vdW-DF3-opt1 gives the (10-10) facet of Ca2MgRh3 (space group P6_3/mmc) (t_film = 14.2 Å) (remark: doubtful: it includes the strain energy of another functional's geometry) an E_surf of 1.4 J/m^2.
LDA predicts that a (001) slab of NiHfAs2 (thickness t ≈ 13 Å (ordered-cell indices), P substitution at the outermost As sites) has an average DOS within approximately ±0.2 eV of the Fermi level of 0.526 states/eV per atom.
BEEF-vdW gives the (10-10) facet of Ti3Ir2In3 (space group P-62m) (t_film = 12.6 Å) (remark: doubtful: it includes the strain energy of another functional's geometry) an E_surf of 1.6 J/m^2.
r2SCAN predicts that the (100) surface of Rh2Pt (space group Pnma) (8.1 Å film) has an average DOS within approximately ±0.2 eV of the Fermi level of 1.827 states/eV per atom.
r2SCAN gives La4Sc (space group I4/mmm) an average volume per atom of 34 Å³/atom.
r2SCAN predicts that W-site Mo in Nb4WC2N3 (space group P-6m2) (site fraction 1/4) has a lattice parameter a of 2.967 Å, a c of 14.37 Å, an avg. dopant–NN distance (6 neighbors) of 2.175 Å and a lattice volume change on a per-atom basis of -0.053 %.
r2SCAN+D3(BJ) predicts that a neutral vacant Ca site in Ca2PdCuP2 (space group P-6m2) (pure-element reservoirs, 24-atom supercell) (remark: doubtful) has an energy of formation of 4.6 eV.
HISS predicts that the (100) facet of PtNi2Ga (space group I-4m2) (t_film = 7.5 Å) has a WF of 4.9 eV.
r2SCAN gives MnP-type vanadium(II) sulfide a lattice parameter a of 5.839 Å, a b lattice parameter of 3.214 Å, a c of 5.760 Å, a calculated density of 5.101 g/cc, an average nearest-neighbor distance of 2.320 Å and a shortest interatomic distance of 2.320 Å. In experiments on VS (Pnma), a = 5.854, b = 3.31, c = 5.825 Å (diffraction, on the paper's own axes). In experiments on VS (phase not stated), the density is 4.89 g/cm³ (specific gravity).
SevenNet-0+D3(BJ) (machine-learned potential) predicts that Hg-site Cu (site 3 of 3) in Hg3Zn3SeTe5 (space group Pm) (site fraction 1/6) has a substitutional energy of 0.2 eV.
r2SCAN predicts that Au6AgIn3 (space group P2_1/m) has a shortest interatomic distance of 2.742 Å.
r2SCAN+D3(BJ) gives the (101) facet of Rb4SSe (space group P4/mmm) (t_film = 13.5 Å) an E_surf of 0.2 J/m^2.
PBE0@PBE predicts that the (110) facet of zinc-blende cadmium(II) selenide (space group F-43m) (t_film = 4.3 Å) has a VBM depth below vacuum of 6.7 eV. In experiments on CdSe (phase not stated), the ionisation energy is 6.62 eV (single crystal, (110) face, 1x1 surface).
HSE06 gives Sc-site Ti (next to 2 As and 3 S) in Sc8As4S3 (space group C2/m) (site fraction 1/16) a substitutional energy of 1.5 eV.
r2SCAN predicts that the (11-20) facet of RhCo2Ni (space group P3m1) (t_film = 5.1 Å) has an average DOS within approximately ±0.2 eV of the Fermi level of 0.972 states/eV per atom, a spin polarization near E_F of -68.73 % and a maximum local spin moment of 2.096 μB.
r2SCAN+rVV10 gives a neutral Ta-on-Nb antisite (6-fold site) in TaNbN2 (space group P321) (36-atom cell) an average DOS within approximately ±0.4 eV of the Fermi level of 0.111 states/eV per atom.
HSE06 gives stannous sulfide (SnS) (space group I4/m) a lattice parameter a of 11.48 Å, a c of 3.760 Å, a calculated density of 4.040 g/cc, an average nearest-neighbor distance of 2.570 Å and a shortest interatomic distance of 2.570 Å. In the lab, SnS (orthorhombic, Pnma) shows a density of 5.08 g/cm³.
SevenNet-l3i5 (machine-learned potential) predicts that EuNiGe3 (space group I4mm) has an average volume per atom of 19 Å³/atom.
r2SCAN gives the (100) facet of Sc2MoSi2 (space group P4/mbm) (t_film = 6.7 Å) a WF of 3.7 eV.
HSE06 predicts that Y2Pd6In (space group P-3m1) has a calculated electronic band gap of 0.0 eV.
SCAN+rVV10 predicts that the (11-20) facet of InGaAl3Sb5 (space group R3m) (t_film = 6.6 Å) has a VBM depth below vacuum of 5.0 eV.
r2SCAN predicts that the (001) surface of NbWB (space group Cmcm) (7.9 Å film) has an average nearest-neighbor distance of 2.215 Å, a slab thickness between the outermost nuclei of 6.251 Å and a shortest interatomic distance of 1.769 Å.
PET-MAD-S 1.6 (machine-learned potential) gives the (10-10) facet of Ca2Cu3Ga (space group P6_3/mmc) (t_film = 9.2 Å) an E_surf of 0.8 J/m^2.
BEEF-vdW gives Al-site Zn in Zr5AlC2 (space group P-6m2) (site fraction 1/4) a substitutional energy of 0.6 eV.
r2SCAN gives Ga-site In in La2Ni2Ga (space group C2/c) (site fraction 1/6) an average DOS within approximately ±0.4 eV of the Fermi level of 0.709 states/eV per atom.
PBEsol gives a (010) slab of Ba3IrO6 (thickness t ≈ 12 Å (ordered-cell indices)) (remark: not the ground state) a lattice parameter a of 6.280 Å, a b lattice parameter of 10.37 Å, an average nearest-neighbor distance of 2.127 Å and a thickness d from the bottommost to the topmost atom of 11.16 Å.
PBEsol predicts that Al-site Fe (site 1 of 7) in Co3Ni4Al7 (space group P4mm) (7.14% Fe substitution) has an average DOS within approximately ±0.4 eV of the Fermi level of 0.596 states/eV per atom, a spin polarization near E_F of -14.92 %, a total magnetization of the cell of 2.854 μB and a maximum local spin moment of 2.687 μB.
r2SCAN gives TiTaW2 (space group F-43m) an average DOS within approximately ±0.2 eV of the Fermi level of 1.086 states/eV per atom and an average band velocity magnitude at E_F of 5.311 10⁵ m/s.
BLYP predicts that L21 Co2MnGa has an average DOS within approximately ±0.4 eV of the Fermi level of 0.698 states/eV per atom, a spin polarization near E_F of 57.64 % and a maximum local spin moment of 2.671 μB. In experiments on it, the ordered moment is 3 μB (L21, for Mn).
r2SCAN gives Al4SnSiSe2 (space group I-4) an average volume per atom of 25 Å³/atom.
PBEsol predicts that a neutral vacant Ni site (next to 8 Ni and 4 Zn) in RuNi6Zn (space group P4/mmm) (32-atom simulation cell) has an average DOS within approximately ±0.4 eV of the Fermi level of 1.389 states/eV per atom.
HSE06 gives MgRuO4 (space group P2/c) a calculated electronic band gap of 0.0 eV.